Ir3Ge7-type Mo3Sb7 / r2SCAN meta-GGA / cell parameter a 9.620 Å; vs experiment: a = 9.568 Å (polycrystal, diffraction)
Mn3Ta2O8 [I41/a] / AM05 / cell parameter a 11.196 Å / c-axis length 9.762 Å; vs experiment: a = 11.273 Å (tetragonal anion-deficient fluorite-related, 300 K, powder neutron diffraction)